rhombohedral Co3MnSc2 in R-3m by r2SCAN => magnetization M 1.06 μ_B/atom
monoclinic AlAg2NaF6 (001) in P21/c, slab: large by the study of adsorption in HSE06+D4 (starting from r²SCAN+rVV10's structures) => CO adsorption energy (HSE06+D4) -0.72 eV
orthorhombic AgSr4LiAs2Te2 (011) in Pmmn by r²SCAN+rVV10 => surface formation energy 0.77 J/m^2
cubic Ta8Al8Nd3Sr13O48 in F-43m by r2SCAN => average volume per atom 11.8 Å³/atom
hexagonal GaScO3 (10-10) in P63/mmc by r2SCAN => ionisation energy 6.16 eV
orthorhombic lead lutetium tantalate in Pnma by HSE06 => calculated direct band gap 3.95 eV, calculated band gap with SOC 3.50 eV
monoclinic Cu2La4Te3 in C2/m by r2SCAN => average volume per atom 29.7 Å³/atom
hexagonal AgWTa2P2S2 in P-6m2 by PBEsol => shear modulus G 46 GPa, elastic modulus 125 GPa
monoclinic Si6P2S9 in C2 by HSEsol => average volume per atom 20.3 Å³/atom
HgAl2F6 in Fd-3m by r2SCAN => shear modulus G 62 GPa, elastic modulus 151 GPa
BaGa2Te2Se2 in Cccm by r²SCAN+rVV10 => bulk modulus B0 29 GPa
Fe5Ni6Ga in P-3m1 by r2SCAN => average volume per atom 11.4 Å³/atom
monoclinic Sc2RaO4 in P21 by HSE06 => average volume per atom 19.0 Å³/atom
trigonal bismuth selenide iodide in P321 by rev-vdW-DF2 => formation energy -0.41 eV atom⁻¹ [measured: BiSeI (Pnma): formation enthalpy -102.7 kJ/mol (powder, 298 K, EMF of concentration cells)]
monoclinic Nb2BiSbO8 in P21 by HSE06 => calculated band gap Eg 3.97 eV
tetragonal copper(II) chromite in I41/amd, start: r²SCAN+U by spin-polarised G0W0@r²SCAN+U => energy of the lowest unoccupied d state above the CBM (G0W0 from r2SCAN+U) 0.00 eV